r²SCANh predicts that SrGa2O3S in R-3 has a calculated E_g (direct) of 4.56 eV, a calculated band-gap energy (incl. SOC) of 4.26 eV, a density ρ of 4.50 g/cm3 and an energy above the convex hull of competing phases of 3 meV atom⁻¹. HSE predicts that monoclinic RhScNiO5 in No. 14 has a calculated E_g (direct) of 1.25 eV and a density ρ of 5.51 g/cm3. HSE gives hexagonal AsTeCl in No. 186 a calculated E_g (direct) of 1.80 eV. r²SCAN predicts that monoclinic RuCoSi2 in No. 4 has a calculated E_g (direct) of 0.12 eV and a calculated band-gap energy (incl. SOC) of 0.07 eV. HSE gives rhombohedral Zn3MgS4 in No. 148 a calculated E_g (direct) of 2.64 eV. As measured, Zn0.75Mg0.25S (alloy, P63mc) has a band gap of 3.95 eV (film, 300 K, optical transmission). r²SCAN predicts that cubic Cr4Co3LuO12 in No. 204 has a calculated E_g (direct) of 0.62 eV. HSE predicts that tetragonal TiZrPb2O6 in No. 107 has a calculated E_g (direct) of 3.87 eV and a calculated band-gap energy (incl. SOC) of 3.12 eV. r²SCAN+rVV10 predicts that monoclinic MgCuGe3N5 in No. 4 has a calculated E_g (direct) of 1.13 eV. HSE gives ilmenite-type PbCaO3 in No. 148 a calculated E_g (direct) of 3.04 eV and a calculated band-gap energy (incl. SOC) of 2.82 eV. HSE predicts that tetragonal Zr4Y4O5N4I6 in No. 119 has a calculated E_g (direct) of 2.30 eV and a calculated band-gap energy (incl. SOC) of 2.07 eV. HSE gives monoclinic GaErCs2Br6 in No. 14 (remark: 4f levels left out) a calculated E_g (direct) of 4.04 eV and a calculated band-gap energy (incl. SOC) of 3.97 eV. r²SCAN predicts that trigonal Y2Sr2O5 in No. 164 has a calculated E_g (direct) of 4.45 eV. r²SCAN predicts that rhombohedral AuMgYO3 in No. 166 has a calculated E_g (direct) of 2.36 eV. r²SCAN predicts that tetragonal SiB20P20 in No. 109 has a calculated E_g (direct) of 0.76 eV. r²SCANh gives orthorhombic ZnMgS2 in No. 26 a calculated E_g (direct) of 3.94 eV, a density ρ of 3.02 g/cm3 and an energy above the convex hull of competing phases of 25 meV atom⁻¹. HSE predicts that triclinic SrRbSi2NH6F22 in No. 1 has a calculated E_g (direct) of 6.81 eV.